With PBEsol, we obtain for PtNiGe<sub>2</sub> in P2<sub>1</sub>/c an E<sub>form</sub> of -0.4 eV per atom.
Calculations on a (010) slab of Fe<sub>2</sub>Co<sub>2</sub>PtNi in Amm2 (5.5 Å thick layer) with PBEsol yield a surface formation energy of 2.7 J/m².
With PBE+D3(BJ), we obtain for an isolated sheet of hafnium nitride chloride (HfNCl) in R-3m (1 monolayer) a calculated smallest direct gap of 2.535 eV. As measured, bulk HfNCl (R-3m) has a smallest direct gap of 4.0 eV (powder, optical spectroscopy).
Calculations on CsSrICl<sub>2</sub> in P4mm with PBE yield a ρ of 3.185 g/cm³, an average nearest-neighbor distance of 3.107 angstrom, a length of lattice vector a of 5.705 angstrom, a c lattice constant of 6.703 angstrom, an average distance between Cl and its 2 nearest neighbours of 2.869 angstrom and an average distance between I and its 2 nearest neighbours of 3.351 angstrom.
Calculations on a (001) slab of SnBi in Cmce (9.7 Å thick layer) with PBEsol yield a workfunction of 4.1 eV.
With r2SCAN+D3(BJ), we obtain for an isolated sheet of BiSbS<sub>3</sub> in C2/m (1 monolayer) a direction-averaged hole mass m<sub>h</sub> (harmonic mean) of 0.593 m0.
With r2SCAN, we obtain for a (0001) slab of β-silicon nitride (4.4 Å thick layer) an ionization potential of 6.0 eV.
With PBEsol, we obtain for a (11-20) slab of MgNiO<sub>2</sub> in R-3m (6.0 Å thick layer) a highest spin moment of any atom of 1.332 μ_B.
With PBEsol, we obtain for RuCoNi in P3m1 a magnetic moment per atom of 0.6 μ_B/atom.
Calculations on a (111) slab of LuGa<sub>3</sub> in Pm-3m (9.6 Å thick layer) with LDA (remark: doubtful: it includes the strain energy of another functional's geometry) yield a surface formation energy of 1.3 J/m².
With RPBE, we obtain for the point defect Sn<sub>Ga</sub> (site 1 of 2) in Ag<sub>2</sub>Ga in P-62m (1/9 substitution) a mean density of states in a window of roughly ±0.4 eV centred on E<sub>F</sub> of 0.315 states/eV per atom.
Calculations on a (11-20) slab of ZrMoN<sub>2</sub> in P-6m2 (4.4 Å thick layer) with PBEsol yield a mean density of states in a window of roughly ±0.2 eV centred on E<sub>F</sub> of 0.768 states/eV per atom.
With PW91, we obtain for a sheet of AgBP2S6 in C2 (2 layers) an ionization potential of 5.6 eV.
Calculations on an isolated sheet of ordered AlSe<sub>0.5</sub>S<sub>0.5</sub> with HSE06@PBE yield a calculated widest gap in the density of states around E<sub>F</sub> of 2.851 eV and a calculated HOMO-LUMO gap of 2.851 eV.
Calculations on an isolated sheet of NiTiCl<sub>6</sub> in R3 (number of layers: 2) with PBE+D3(BJ) yield a magnetic moment per atom of 0.2 μ_B/atom.
Calculations on WMo<sub>3</sub>S<sub>4</sub>Se<sub>4</sub> in P3m1 with PBE+D3(BJ) yield a length of lattice vector a of 3.213 angstrom and a c lattice constant of 24.82 angstrom.